Simulation summary

r2SCAN+rVV10 predicts that Cu3TiTe4 (space group P-43m) has a volume of 25.2 Å³ per atom.
r2SCAN+rVV10 gives Ba3Ir2H12 (space group P-3m1) a volume of 13.3 Å³ per atom.
PBE gives Li2MgAs (space group F-43m) a volume of 18.0 Å³ per atom.
r2SCAN+rVV10 predicts that defect chalcopyrite mercury gallium selenide has a volume of 25.5 Å³ per atom.
r²SCAN gives SrCuP (space group P63/mmc) a volume of 20.7 Å³ per atom.
r²SCAN gives La3Mo2N6 (space group I4/mmm) a volume of 14.6 Å³ per atom.
As measured, TlCl (Pm-3m) has a volume of 29.68 Å³/atom (diffraction). r2SCAN+rVV10 predicts that TlCl (thallium chloride) (space group I41/amd) has a volume of 29.7 Å³ per atom.
r²SCAN predicts that PaPtCd (space group P-62m) has a volume of 21.5 Å³ per atom.